Computed values

Crystal & Symmetry & Case & Method & Result & expt. \\
\hline
K$_{3}$Na$_{3}$O$_{2}$S & Cm & - & PBEsol & density 1.920 g/cm³; mean distance to the nearest neighbour 2.413 Å; lattice constant a 6.400 Å; lattice constant b 10.96 Å; lattice constant c 6.170 Å; β of the conventional cell 90.06 ° & - \\
rock-salt ZrN & Fm-3m & - & HSEsol & volume 11.7 Å³ per atom & volume 11.99 Å³/atom (diffraction) \\
SrZrN$_{2}$ & R$\bar{3}$m & biaxially strained by +2.4% in the (0001) plane & PBEsol & energy relative to the unstrained cell 18.01 meV/atom; mean in-plane stress, positive in tension 8.224 GPa & - \\
YTiIr$_{2}$ & P4/mmm & - & HSE12s & calculated band gap 0.00 eV & - \\